Calculated properties

PbSe (Cmcm, #63)
functional: rev-vdW-DF2
atomic volume: 29 A^3/atom
experiment: PbSe (Fm-3m): volume = 28.45 Å³/atom (120 K, diffraction)

PtIrPd2Ge2Si2 (Pm, #6)
functional: PW91
atomic volume: 16 A^3/atom

Pb2SnS2Te (C2, #5)
functional: DFT (PBEsol)
atomic volume: 28 A^3/atom

GeSiO4 (P2, #3)
functional: r2SCAN meta-GGA
atomic volume: 13 A^3/atom